Simulation summary

Q: What does SevenNet-0 (machine-learned potential) give for MnCdSe2 in I41/amd, #141 (remark: without LO-TO splitting)?
A: The highest phonon wavenumber at q = 0 (without LO–TO splitting) is 168 cm⁻¹.

Task: estimate the PBEsol result for tetragonal LaC2 in I4/mmm (-0.8% uniaxial strain along [001]) (remark: without LO-TO splitting).
Answer: highest phonon wavenumber at q = 0 (without LO–TO splitting) 1669 cm⁻¹

Q: What does PBE give for TlAlSSe in P4/mmm (remark: without LO-TO splitting)?
A: The highest phonon wavenumber at q = 0 (without LO–TO splitting) is 200 cm⁻¹.

Task: estimate the GFN1-xTB (tight binding) result for SiGe in Pmma, #51 (ε_biax = -1% in the (100) plane) (remark: without LO-TO splitting).
Answer: highest phonon wavenumber at q = 0 (without LO–TO splitting) 440 cm⁻¹
Measurements on Si0.5Ge0.5 (diamond-type random alloy, Fd-3m) find a highest zone-centre phonon of 490 cm⁻¹ (film, 300 K, Raman scattering).

Task: estimate the PET-MAD-S 1.6 (machine-learned potential) result for Sc3In2N5 in R-3m (remark: without LO-TO splitting).
Answer: highest phonon wavenumber at q = 0 (without LO–TO splitting) 683 cm⁻¹

Task: estimate the PET-OMAD-S (machine-learned potential) result for zinc-blende GaSb in F-43m, #216 (remark: without LO-TO splitting).
Answer: highest phonon wavenumber at q = 0 (without LO–TO splitting) 214 cm⁻¹
When GaSb (F-43m) is measured, the highest zone-centre phonon is 225.6 cm⁻¹ (zinc blende, Raman scattering).

Q: What does PET-MAD-S 1.6 (machine-learned potential) give for Ti6Hf2CN3 in C2/m, #12 (remark: without LO-TO splitting)?
A: The highest phonon wavenumber at q = 0 (without LO–TO splitting) is 647 cm⁻¹.

Q: What does PBEsol+D3(BJ) give for B3 AlP (remark: without LO-TO splitting)?
A: The highest phonon wavenumber at q = 0 (without LO–TO splitting) is 447 cm⁻¹.
In the lab, it shows a zone-centre TO phonon of 54.5 meV (zincblende).

Task: estimate the AM05 result for AlIr3 in Pm-3m, #221 (remark: without LO-TO splitting).
Answer: highest phonon wavenumber at q = 0 (without LO–TO splitting) 275 cm⁻¹

Q: What does MACE-MPA-0 (machine-learned potential) give for WO3 in P4/nmm, #129 (remark: without LO-TO splitting)?
A: The highest phonon wavenumber at q = 0 (without LO–TO splitting) is 977 cm⁻¹.

Task: estimate the PET-OMAD-S+D3(BJ) (machine-learned potential) result for ZnGeN2 in R3m, #160 (uniaxial ε_[0001] = +2%, ε⊥ = 0) (remark: without LO-TO splitting).
Answer: highest phonon wavenumber at q = 0 (without LO–TO splitting) 759 cm⁻¹
Experimentally, unstrained ZnGeN2 (Pna21) has a highest zone-centre phonon of 785.9 cm⁻¹ (single crystal, polarized micro-Raman).

Task: estimate the LDA result for rock-salt CsBr (remark: without LO-TO splitting).
Answer: highest phonon wavenumber at q = 0 (without LO–TO splitting) 84 cm⁻¹
Experiment gives CsBr (Pm-3m) a highest zone-centre phonon of 76.39 cm⁻¹ (measured phonon dispersion).

Task: estimate the LDA result for ZnLi in P4/mmm, #123 (remark: without LO-TO splitting).
Answer: highest phonon wavenumber at q = 0 (without LO–TO splitting) 378 cm⁻¹

Task: estimate the PBEsol result for CuLaOS in P4/nmm, #129 (remark: without LO-TO splitting).
Answer: highest phonon wavenumber at q = 0 (without LO–TO splitting) 464 cm⁻¹

Q: What does PET-OMat-S (machine-learned potential) give for fluorite-type CoSi2 in Fm-3m, #225 (external pressure of 3 GPa) (remark: without LO-TO splitting)?
A: The highest phonon wavenumber at q = 0 (without LO–TO splitting) is 351 cm⁻¹.

Task: estimate the LDA result for CdHgTe2 in P3m1 (+0.5% biaxial strain in the (0001) plane) (remark: without LO-TO splitting).
Answer: highest phonon wavenumber at q = 0 (without LO–TO splitting) 150 cm⁻¹

Q: What does SevenNet-0 (machine-learned potential) give for Ti2HfPb3O9 in P4mm, #99 (remark: doubtful: it relaxed to a cell whose proportions differ from the given one's by over 8%; without LO-TO splitting)?
A: The highest phonon wavenumber at q = 0 (without LO–TO splitting) is 852 cm⁻¹.

Q: What does GFN1-xTB (tight binding) give for WMo2VS8 in Imm2 (remark: doubtful: it relaxed to a cell whose proportions differ from the given one's by over 8%; without LO-TO splitting)?
A: The highest phonon wavenumber at q = 0 (without LO–TO splitting) is 412 cm⁻¹.

Q: What does r²SCAN+D3(BJ) give for anti-CdCl2-type Cs2O in R-3m, #166 (ε_biax = +2.4% in the (0001) plane) (remark: without LO-TO splitting)?
A: The highest phonon wavenumber at q = 0 (without LO–TO splitting) is 261 cm⁻¹.

Q: What does PET-OMAD-S (machine-learned potential) give for SiGe7 in P-43m (remark: without LO-TO splitting)?
A: The highest phonon wavenumber at q = 0 (without LO–TO splitting) is 370 cm⁻¹.

Q: What does MACE-MPA-0 (machine-learned potential) give for Co2Pt3Si10 in I4/mmm (remark: without LO-TO splitting)?
A: The highest phonon wavenumber at q = 0 (without LO–TO splitting) is 339 cm⁻¹.

Task: estimate the Stillinger-Weber (force field) result for Hg2SSe in P-4m2, #115 (+0.5% strain applied along the [001] axis) (remark: without LO-TO splitting).
Answer: highest phonon wavenumber at q = 0 (without LO–TO splitting) 338 cm⁻¹

Task: estimate the GFN1-xTB (tight binding) result for CuPt-ordered AlGaAs2 in R3m, #160 (remark: without LO-TO splitting).
Answer: highest phonon wavenumber at q = 0 (without LO–TO splitting) 322 cm⁻¹

Task: estimate the rVV10 result for GeBiSb3Te7 in P3m1, #156 (remark: without LO-TO splitting).
Answer: highest phonon wavenumber at q = 0 (without LO–TO splitting) 156 cm⁻¹